cubic Y2O3: calculated and measured properties

### Highest zone-center phonon (calculated without LO-TO splitting)
| source | value | notes |
|---|---|---|
| PBEsol | 583.5 cm⁻¹ | calculated |
| HSE06 | 595.5 cm⁻¹ | calculated |
| r²SCANh | 599 cm⁻¹ | calculated |
| LC-ωPBE+SOC | 606.2 cm⁻¹ | calculated |
| SevenNet-l3i5 (machine-learned potential) | 567.1 cm⁻¹ | calculated |
| r²SCAN | 591.6 cm⁻¹ | calculated |
| experiment | 592 cm⁻¹ | powder, Raman |

### Young's modulus
| source | value | notes |
|---|---|---|
| HSE06 | 177 GPa | calculated |
| r²SCANh | 177 GPa | calculated |
| rVV10 | 165 GPa | calculated |
| HSE06+D3 | 179 GPa | calculated |
| PBEsol | 169 GPa | calculated |
| MACE-MPA-0 (machine-learned potential) | 163 GPa | calculated |
| HSEsol | 182 GPa | calculated |
| r²SCAN | 173 GPa | calculated |
| r²SCAN+U | 173 GPa | calculated |
| revTPSS | 164 GPa | calculated |
| LDA | 177 GPa | calculated |
| PBE0 | 177 GPa | calculated |
| B3LYP | 175 GPa | calculated |
| PBE | 163 GPa | calculated |
| experiment | 173 GPa | polycrystal, 293 K |
| experiment | 181.1 GPa | polycrystal, 293 K |
| experiment | 171.5 GPa | - |

### Transverse speed of sound
| source | value | notes |
|---|---|---|
| revPBE+D3 | 3.49 km/s | calculated |
| PBEsol | 3.55 km/s | calculated |
| r²SCAN+D4 | 3.63 km/s | calculated |
| optB86b-vdW | 3.59 km/s | calculated |
| LDA | 3.58 km/s | calculated |
| r²SCAN | 3.63 km/s | calculated |
| BEEF-vdW | 3.52 km/s | calculated |
| SCAN | 3.66 km/s | calculated |
| r²SCAN+D3 | 3.62 km/s | calculated |
| BLYP | 3.6 km/s | calculated |
| revTPSS | 3.54 km/s | calculated |
| vdW-DF-cx | 3.63 km/s | calculated |
| LAK | 3.67 km/s | calculated |
| PBE | 3.556 km/s | calculated |
| experiment | 3.609 km/s | cubic, polycrystal, 298 K, resonance |
| experiment | 3.67 km/s | polycrystal, 99.99% dense, ultrasonic pulse-echo |
| experiment | 3.712 km/s | polycrystal, 99.7% dense, ultrasonic |